Calculated properties

| formula | symmetry | case | theory | remark | result | measured |
|---|---|---|---|---|---|---|
| Hf2SnSe4Te2 | P3m1 | - | HSE | - | near-Fermi-level density of states (DOS, window half-width ≈ 0.2 eV) 0.115 states/eV per atom | - |
| LaZnAsN | R3m | - | GGA-PBEsol | - | E_form -0.7 eV/atom | - |
| Al₃InP₃As | No. 25 | +1.5% biaxial strain in the (001) plane | DFT-LDA | - | mean atomic volume 22 A^3/atom | - |
| Al₃PAs₂ | No. 44 | -1.5% biaxial strain in the (001) plane | r²SCAN | - | calculated band gap E_g 1.6 eV | - |
| HfCaF₆ | No. 12 | - | GGA-PBEsol | - | mean atomic volume 19 A^3/atom | - |
| HgMgSi₂As₃P | No. 1 | - | r2SCAN+rVV10 | - | calculated band gap E_g 1.3 eV | - |
| InAuNi | No. 216 | - | TM | - | near-Fermi-level density of states (DOS, window half-width ≈ 0.2 eV) 0.542 states/eV per atom; avg. Fermi velocity v_F 7.535 10⁵ m/s | - |
| AlGaCu₂O₄ | No. 58 | - | r²SCAN | without LO-TO splitting | highest Γ-point phonon frequency 789 1/cm | - |
| Mg4Au4AlGa3 | P-43m | - | HSE | - | E_form -0.4 eV/atom | - |
| BaMgPt2Si | I-4m2 | - | HSE | - | lowest q = 0 optical phonon frequency ν_opt (minus sign if imaginary) 69.81 1/cm | - |
| Sr₂SH₂ | No. 139 | - | MS2 | - | E_form -1.3 eV/atom | - |
| wurtzite InP | No. 186 | +1.5% uniaxial strain along [1-100], other dimensions held | Vashishta (force field) | - | strain energy E_s 1.876 meV per atom; axial stress under uniaxial loading (tensile positive) 1.535 GPa | - |
| Nb₂S₅ | No. 15 | - | PBE0 | - | calculated direct gap E_g,dir 1.613 eV | - |
| α-Ta₂C | - | - | r2SCAN+SOC | - | mean atomic volume 14 A^3/atom | volume 13.77 Å³/atom (293 K, diffraction) |
| BiTeSe | No. 12 | - | GGA-PBEsol | - | mean atomic volume 30 A^3/atom | - |
| XeF₂ | No. 139 | - | DFT-LDA | - | E_form -0.8 eV/atom | formation enthalpy -39.2 kcal/mol (solid, 298 K) |
| KNaPb2Br6 | R3 | - | r2SCAN+rVV10 | - | hole effective mass m_h* harmonically averaged over directions 0.559 m₀ | - |
| Zn2HgSnS4 | Pmm2 | - | GGA-PBEsol | - | E_form -0.4 eV/atom | - |
| Ga₃Y₄Ag | No. 123 | - | GGA-PBEsol | - | near-Fermi-level density of states (DOS, window half-width ≈ 0.2 eV) 0.581 states/eV per atom; Hill shear modulus 37.23 GPa; E_Hill 95.60 GPa; elastic tensor component C11 130.2 GPa; elastic tensor component C12 29.27 GPa; elastic tensor component C13 60.13 GPa | - |
| TiRu3Al2 | Cmmm | - | GGA-PBEsol | - | lowest q = 0 optical phonon frequency ν_opt (minus sign if imaginary) 132.0 1/cm; dimensionless electron–phonon coupling λ_el-ph 0.393; electron MFP at 300 K 8.072 nm | - |
| TiW2C2 | Immm | - | HSE | - | lowest q = 0 optical phonon frequency ν_opt (minus sign if imaginary) 164.0 1/cm | - |
| Ca₃AtI₅ | No. 146 | - | HSE06+D3 | - | largest normal-mode wavenumber at the simulation cell's Brillouin-zone center 201.7 1/cm; mixing energy relative to CaAt₂ and CaI₂ in the P3̄m1 structure 0.546 meV per atom | - |
| B₆SbP₅ | No. 157 | - | AFQMC | - | cohesive energy 5.027 eV/atom | - |
| InNa₃Cl₆ | No. 148 | - | r²SCAN | doubtful | hole effective mass m_h* harmonically averaged over directions 4.570 m₀ | - |